Calculated properties

According to SevenNet-0 (machine-learned potential), Nb3Mo3Ge2Si in P-62m has a lowest optical phonon at the zone centre (negative if imaginary) of 61.55 cm⁻¹.
According to GGA-PBEsol, Ti3PtN in Pmmm has a lowest optical phonon at the zone centre (negative if imaginary) of 76.88 cm⁻¹.
According to EAM (force field), Ti2CuAl3 in R-3m (+2.25% biaxial strain in the (11-20) plane) (remark: doubtful: it relaxed to a cell whose proportions differ from the given one's by over 8%) has a lowest optical phonon at the zone centre (negative if imaginary) of -61.68 cm⁻¹.
Experimentally, unstrained BaWO4 (I41/a) has a static permittivity of 8.4 (powder, microwave permittivity measurement). At the GGA-PBEsol level, tetragonal barium tungsten oxide (-2% equibiaxial strain in (001)) shows a static permittivity of 9.4.
According to MVS, PdAu2Sn4 in R-3m (+3% uniaxial strain along [0001], other dimensions held) has a calculated band gap of 0.00 eV.
At the PET-OMat-S (machine-learned potential) level, AgCuSn in Pmc21 shows an energy of formation of 0.11 eV/atom.
According to PET-MAD-S 1.6 (machine-learned potential), γ-titanium monoaluminide (uniaxial strain ∥ [001]: -3%) has a volume of 15.9 Å³/atom.
At the GGA-PBEsol level, Cs3AuBr2 in I4/mmm shows a mean electron mass of 0.47 m_e.
According to GGA-PBEsol, Ag2Zn in I4/mmm (+2.4% equibiaxial strain in (100)) has a volume of 15.9 Å³/atom.
According to r2SCANh, SnGeO4 in I-4m2 (-0.8% equibiaxial strain in (001)) has a calculated band gap of 2.95 eV.
At the DFT-LDA level, BeS (beryllium monosulfide) in P4_2/mnm shows a volume of 14.5 Å³/atom.
According to DFT-LDA, Rb4Li2BiSb in Amm2 has a hole mass (harmonic mean over directions) of 2.856 m_e and an energy of mixing from Rb2LiBi and Rb2LiSb in the Cmcm structure of 0.229 meV/atom.
According to r²SCAN, hexagonal cobaltous sulfide has a lowest optical phonon at the zone centre (negative if imaginary) of 108.4 cm⁻¹.
According to GGA-PBEsol, InGa2AlSb4 in R3m has a bulk modulus of 49 GPa.
At the GGA-PBEsol level, InGa3PBi3 in Pmm2 shows a bulk modulus of 46 GPa.
At the r2SCAN+rVV10+SOC level, Pb7SnTe8 in Fm-3m shows a volume of 33.7 Å³/atom.